Computed values

BaSrCo4O8 (P-3, trigonal) | LDA+U | largest spin moment on one atom: 2.502 μB
Mg3AsCl3 (Pm) | HSE06 | calculated smallest direct gap: 2.352 eV | hole mass (harmonic mean over directions): 0.528 m_e
cubic LaCuO3, under an applied pressure of 4 GPa | LDA | density of states within about 0.2 eV of the Fermi level: 0.211 states/eV per atom
Cr2GaN (R3m, rhombohedral), treated as non-magnetic | AM05 | density of states within about 0.4 eV of the Fermi level: 1.053 states/eV per atom
Ta2CdBr6 (C2/m, monoclinic) | vdW-DF-cx | calculated band gap: 0.0 eV
Ba2SrTi3O9 (Pm) | SCAN | calculated band gap: 2.4 eV
Pb4SrTe5 (R-3m, rhombohedral), (0001)-plane biaxial strain: -0.8% | SCAN | calculated band gap: 1.2 eV
HfZrCu2Ga2 (P-6m2, hexagonal), ordering with P-6m2 symmetry, 25% of pairs unlike | HSE06 (remark: doubtful: it includes the strain energy of another functional's geometry) | formation energy: -0.5 eV/atom
Ti3Pd4Si4 (Immm, orthorhombic) | HSE12 | density of states within about 0.4 eV of the Fermi level: 0.227 states/eV per atom
CoCuIn (I4mm, tetragonal), under an applied pressure of 12 GPa | PBEsol | volume: 13 Å³/atom
VPt2S6 (P-3m1, trigonal), under an applied pressure of 8 GPa | rev-vdW-DF2 | net magnetic moment: 0.1 μB/atom
RhAs (Pnma), -0.8% uniaxial strain along [001] | PET-OMAD-S (machine-learned potential) | volume: 15 Å³/atom; vs observed: unstrained RhAs (Pnma): volume 15.09 Å³/atom (diffraction)
B2CS (I-42d, tetragonal) | AM05 | hole mass (harmonic mean over directions): 0.333 m_e
AuCuIn2 (P3m1) | LDA | density of states within about 0.2 eV of the Fermi level: 0.401 states/eV per atom
PdIn (C2/m, monoclinic) | PBEsol | transverse speed of sound in a polycrystal: 2.140 km/s | elastic Debye temperature: 271.4 K
Li7Cu (Cmmm, orthorhombic) | r2SCAN | calculated band gap: 0.0 eV
MnGa4 (Im-3m), +3% shear strain between [110] and [001] | r²SCAN+rVV10 (remark: not the ground state) | calculated band gap: 0.0 eV; vs observed: unstrained MnGa4 (Im-3m): band gap 0 eV (a metal, no gap)
IrRh3Pt12 (Imm2, orthorhombic), at the lattice parameters of IrRh3Al12 | PBEsol | density of states within about 0.4 eV of the Fermi level: 1.468 states/eV per atom
GdZnSi (P-6m2) | MACE-MPA-0 (machine-learned potential) | elastic constant C44: 59.97 GPa | Poisson's ratio (Hill average): 0.217 | longitudinal speed of sound in a polycrystal: 4.930 km/s | transverse speed of sound in a polycrystal: 2.963 km/s | elastic Debye temperature: 359.1 K
NbGa (Pnma, orthorhombic) | HISS | volume: 16 Å³/atom
Hf5Zn2Al (I4/mmm, tetragonal), at the lattice parameters of Ti5Zn2Al | PET-MAD-S 1.6 (machine-learned potential) | bulk modulus: 197 GPa
Sr2CaGa2As4 (C2/m, monoclinic), (001)-plane biaxial strain: -2.4% | MACE-MPA-0 (machine-learned potential) | volume: 25 Å³/atom
In5Ga3Te4Se4 (P3m1, trigonal) | MACE-MPA-0+D3(BJ) (machine-learned potential) | volume: 31 Å³/atom
Sn4Zn3PbSe2Te6 (Pm, monoclinic) | PET-OMAD-S (machine-learned potential) | lowest optical phonon at the zone centre (negative if imaginary): -38.43 cm⁻¹
AgCdAlTe3 (Cm, monoclinic), (001)-plane biaxial strain: -0.8% | HSE06 | lattice constant a: 14.81 Å | lattice constant b: 4.417 Å | lattice constant c: 6.533 Å | density: 5.431 g/cm³ | mean distance to the nearest neighbour: 2.671 Å | shortest distance from Cd to its first shell of neighbours: 2.801 Å
Pb2Hg2STe3 (P3m1) | TPSSh (remark: doubtful) | calculated smallest direct gap: 0.606 eV
Rh8Al5Ga3 (R3, rhombohedral) | WC | calculated band gap: 0.0 eV
RbKC2 (Pmm2, orthorhombic) | HSE06 | calculated band gap: 4.6 eV
In2Al3AsP4 (R3m, rhombohedral) | PBEsol | elastic constant C13: 41.77 GPa | elastic constant C33: 144.8 GPa | elastic constant C44: 32.82 GPa | Poisson's ratio (Hill average): 0.284 | Vickers hardness (empirical estimate): 5.703 GPa | longitudinal speed of sound in a polycrystal: 5.811 km/s
RbIF (I4/mmm, tetragonal) | HSE06 | elastic constant C33: 56.50 GPa | elastic constant C44: 1.53 GPa | Poisson's ratio (Hill average): 0.370
Zr4MoGa (P4/mcc, tetragonal) | LDA | calculated band gap: 0.0 eV
MgMnCu4Zn2 (P4/mmm, tetragonal) | PBEsol+DMFT | largest lasting moment of a d shell in the paramagnet: 3.340 μB | largest instantaneous moment of a d shell: 3.494 μB